{"compound": "ordered GaAs₀.₆₂₅Sb₀.₃₇₅", "space_group": "R3m", "method": "r²SCAN", "remark": "without LO-TO splitting", "maximum zone-center phonon frequency (no LO-TO splitting) [cm^-1]": 265}
{"compound": "NaIn₃P₂Te₂", "space_group": "P4̄m2", "system": "biaxially strained by -3% in the (001) plane", "method": "r²SCAN", "remark": "without LO-TO splitting", "maximum zone-center phonon frequency (no LO-TO splitting) [cm^-1]": 327}
{"compound": "SrCu2O2", "space_group": "I41/amd", "system": "+1% uniaxial strain along [001]", "method": "GGA-PBEsol", "remark": "without LO-TO splitting", "maximum zone-center phonon frequency (no LO-TO splitting) [cm^-1]": 601}
{"compound": "theta-TaN", "space_group": "P6̄m2", "method": "optB88-vdW", "remark": "without LO-TO splitting", "maximum zone-center phonon frequency (no LO-TO splitting) [cm^-1]": 533}
{"compound": "rhombohedral Bi", "space_group": "R3̄m", "system": "biaxially strained by -0.8% in the (112̄0) plane", "method": "LDA", "remark": "without LO-TO splitting", "maximum zone-center phonon frequency (no LO-TO splitting) [cm^-1]": 97, "lab value": "unstrained Bi (A7, R-3m): highest zone-centre phonon 2.9 THz (A1g mode, pump-probe coherent phonon)"}
{"compound": "zircon-type BiVO₄", "method": "GGA-PBEsol", "remark": "without LO-TO splitting", "maximum zone-center phonon frequency (no LO-TO splitting) [cm^-1]": 862, "lab value": "highest zone-centre phonon 858 cm⁻¹ (Raman)"}
{"compound": "ScWF₆", "space_group": "Fm3̄m", "method": "GGA-PBEsol", "remark": "without LO-TO splitting", "maximum zone-center phonon frequency (no LO-TO splitting) [cm^-1]": 590}
{"compound": "SrPdAg₄", "space_group": "P6̄m2", "system": "biaxially strained by -3% in the (101̄0) plane", "method": "r²SCAN", "remark": "without LO-TO splitting", "maximum zone-center phonon frequency (no LO-TO splitting) [cm^-1]": 217}
{"compound": "Cu₂HgSnSe₂Te₂", "space_group": "Fmm2", "method": "PET-OMAD-S (machine-learned potential)", "remark": "without LO-TO splitting", "maximum zone-center phonon frequency (no LO-TO splitting) [cm^-1]": 202}
{"compound": "SnSTe", "space_group": "P3̄m1", "method": "r2SCAN+rVV10", "remark": "without LO-TO splitting", "maximum zone-center phonon frequency (no LO-TO splitting) [cm^-1]": 303}
{"compound": "Ga", "space_group": "R3̄m", "method": "r²SCAN", "remark": "without LO-TO splitting", "maximum zone-center phonon frequency (no LO-TO splitting) [cm^-1]": 284, "lab value": "Ga (Cmce): highest zone-centre phonon 246 cm⁻¹ (Raman scattering)"}
{"compound": "ordered AlAs₀.₂Sb₀.₈", "space_group": "R3m", "system": "under 3 GPa pressure", "method": "GGA-PBEsol", "remark": "without LO-TO splitting", "maximum zone-center phonon frequency (no LO-TO splitting) [cm^-1]": 371}
{"compound": "Bi₂Te₂SeS", "space_group": "P1̄", "method": "rev-vdW-DF2", "remark": "without LO-TO splitting", "maximum zone-center phonon frequency (no LO-TO splitting) [cm^-1]": 252}
{"compound": "Hf₃Sb₂", "space_group": "R3̄m", "method": "MACE-MPA-0 (machine-learned potential)", "remark": "without LO-TO splitting", "maximum zone-center phonon frequency (no LO-TO splitting) [cm^-1]": 152}
{"compound": "Ca2HfZrSbP3", "space_group": "Pm", "system": "+0.5% biaxial strain in the (001) plane", "method": "r²SCAN", "remark": "without LO-TO splitting", "maximum zone-center phonon frequency (no LO-TO splitting) [cm^-1]": 312}
{"compound": "Y₂PdZnAl₄", "space_group": "Amm2", "method": "GGA-PBEsol", "remark": "without LO-TO splitting", "maximum zone-center phonon frequency (no LO-TO splitting) [cm^-1]": 359}
{"compound": "BaLaAgS₂Se", "space_group": "Cmcm", "method": "PET-MAD-S 1.6 (machine-learned potential)", "remark": "without LO-TO splitting", "maximum zone-center phonon frequency (no LO-TO splitting) [cm^-1]": 248}
{"compound": "Ge3In2S6", "space_group": "R3m", "method": "rVV10", "remark": "without LO-TO splitting", "maximum zone-center phonon frequency (no LO-TO splitting) [cm^-1]": 303}
{"compound": "LaAgCdSb₂", "space_group": "P3m1", "system": "under 3 GPa pressure", "method": "r²SCAN", "remark": "without LO-TO splitting", "maximum zone-center phonon frequency (no LO-TO splitting) [cm^-1]": 154}
{"compound": "Se", "space_group": "P3₁21", "system": "shear strain of +0.75% between the [112̄0] and [0001] directions", "method": "r2SCAN+D3(BJ)", "remark": "without LO-TO splitting", "maximum zone-center phonon frequency (no LO-TO splitting) [cm^-1]": 234, "lab value": "unstrained Se (trigonal selenium, P3121): highest zone-centre phonon 237 cm⁻¹ (single crystal, A1, Raman)"}
{"compound": "gamma-GaSe", "system": "under uniaxial strain of -1% in the [11̄00] direction", "method": "SevenNet-l3i5+D3(BJ) (machine-learned potential)", "remark": "without LO-TO splitting", "maximum zone-center phonon frequency (no LO-TO splitting) [cm^-1]": 287, "lab value": "unstrained GaSe (γ, R3m): highest zone-centre phonon 307.4 cm⁻¹ (single crystal, 298 K, A1 mode, Raman scattering)"}
{"compound": "In₃Ga₂B₂P₇", "space_group": "R3m", "method": "r²SCAN", "remark": "without LO-TO splitting", "maximum zone-center phonon frequency (no LO-TO splitting) [cm^-1]": 721}
{"compound": "Sn₃Si₂Ge", "space_group": "Imm2", "system": "(001)-plane biaxial strain: -1.5%, cell clamped out of plane", "method": "GFN1-xTB (tight binding)", "remark": "without LO-TO splitting", "maximum zone-center phonon frequency (no LO-TO splitting) [cm^-1]": 417}
{"compound": "Cs₃RbAuI₂Cl", "space_group": "Pm", "method": "GGA-PBEsol", "remark": "without LO-TO splitting", "maximum zone-center phonon frequency (no LO-TO splitting) [cm^-1]": 104}